Simulation summary

Ge2SSe in No. 26, isolated sheet, 1 ML by optB86b-vdW (remark: doubtful: it includes the strain energy of another functional's geometry) => cleaving energy 0.52 J/m²
MoNbTi2Si8 in No. 21 by GGA-PBEsol (remark: doubtful: it includes the strain energy of another functional's geometry) => mixing enthalpy with respect to F222 TiMoSi4 and F222 TiNbSi4 2.897 meV per atom
dinickel boride in No. 140, S atom occupying a B lattice site, dopant: S, 25% by GGA-PBEsol => unit-cell parameter a 4.980 Å, c 4.396 Å, average of the 10 shortest interatomic distances from the doping site 2.207 Å, relative change in volume per atom 7.032 %
(001) orthorhombic perovskite magnesium metagermanate surface, thickness t = 9.9 Å by LAK => ionization potential (IP) 7.16 eV
KNaBi8O12I2 in Immm by GGA-PBEsol => electron band mass 0.33 m_e
Ga3InAs2Sb2 in No. 8 by GGA-PBEsol (remark: doubtful) => θ_D from the mean sound velocity 261.5 K
Al4Zn3Mg3N8 in No. 5 by r²SCAN+D3(BJ) (remark: doubtful: it includes the strain energy of another functional's geometry) => mixing enthalpy with respect to C2/c Mg3Al2N4 and C2/c Zn3Al2N4 18.38 meV per atom
CdKSb in No. 129, neutral K monovacancy, 24-atom host supercell by r²SCAN => average outward displacement of the defect's nearest neighbors -0.029 Å, largest host-atom relaxation distance 0.098 Å
orthorhombic palladium monosilicide by r²SCAN => calculated band gap 0.00 eV; vs experiment: band gap = 0 eV (B31, a metal, no gap)
Sn2TiS4Se2 in No. 12, isolated sheet, 1 ML by PBE+D3(BJ) => ionization potential (IP) 5.75 eV
Bi2Sb4Te9 in No. 12, isolated sheet, 1 ML by DFT-LDA => ionization potential (IP) 5.26 eV
Nb2SSe3 in P3m1 by r²SCAN+D3(BJ) => unit-cell parameter a 3.428 Å, c 12.47 Å
germanium oxide in No. 96, neutral Ge monovacancy, 24-atom host supercell by GGA-PBE => calculated max. energy gap near E_F 1.404 eV, calculated HOMO-LUMO gap 1.115 eV; vs experiment: undoped GeO2 (rutile, P42/mnm): band gap = 4.68 eV (10 K, optical absorption)
WTaN2 in No. 156 by SevenNet-l3i5 (machine-learned potential) => ΔE_f -0.41 eV/atom
(001) Al3Ru2 surface in No. 139, thickness t = 7.1 Å by r²SCAN (remark: doubtful: the k-mesh, or the interpolation on it, may be too coarse) => electron work function 3.37 eV
YB2C2 in P4/mbm, (101) surface, 5.8 Å film by GGA-PBE (remark: doubtful: it includes the strain energy of another functional's geometry) => surface energy γ 2.01 J/m²